post-aragonite CaCO3 | mTASK (remark: doubtful) | mh* (harmonic average over directions) 1.493 m_e
Mg2Zn3S4Se (space group Imm2) | GGA-PBEsol (remark: doubtful) | mh* (harmonic average over directions) 0.486 m_e
chalcopyrite CuGaS2, +1.5% strain along [100], no Poisson relaxation | r2SCAN meta-GGA | mh* (harmonic average over directions) 0.462 m_e | σ (uniaxial, tension positive) 1.716 GPa; vs experiment: unstrained CuGaS2 (I-42d): hole mass 0.69 m_e (single crystal, Hall-effect analysis)
MgCN2 (space group P63/mmc) | r2SCAN meta-GGA | mh* (harmonic average over directions) 1.277 m_e
Ca2HgO2I2 (space group C2/m), same cell size and shape as Ca2HgO2Br2 | GGA-PBEsol | mh* (harmonic average over directions) 0.482 m_e
RbN3 (rubidium nitride) (space group R-3m) | rMS-RPBEl | mh* (harmonic average over directions) 3.069 m_e
Mg2V2O7 (magnesium vanadium oxide) (space group P-1), (001) biaxial strain, ε = -3% | r²SCAN+D3(BJ) (remark: doubtful) | mh* (harmonic average over directions) 3.933 m_e
C4H6Cl10Ge4 (space group P-1) | DFT-LDA | mh* (harmonic average over directions) 1.777 m_e
Li2CdTe2 (lithium cadmium telluride) (space group P21/m), at a pressure of 0.5 GPa | r2SCAN meta-GGA | mh* (harmonic average over directions) 0.450 m_e
Ga2S3 (space group Cm) | MN12-L (remark: doubtful) | mh* (harmonic average over directions) 1.174 m_e
Rb2SBr4 (space group I4/mmm), under +1.5% shear between [100] and [001] | DFT-LDA (remark: doubtful) | mh* (harmonic average over directions) 6.724 m_e
CH7P7O4 (space group Pc), at a pressure of 1.5 GPa | rVV10 (remark: doubtful) | mh* (harmonic average over directions) 1.402 m_e